First-principles data

Within a Pourbaix diagram (r2SCAN, with tabulated energies of ions and oxides), rhombohedral RhPt2Cu [R-3m] (pH: 0) is found to have a ΔG_pbx (pH 0, 0.8 V) of 0.36 eV per atom, a fraction of non-O, non-H atoms dissolved or released as gas at pH 0 and 0.8 V of 25 % and a volume of O-bearing solid corrosion products normalized to the volume of material consumed (pH 0, 0.8 V) of 0.6.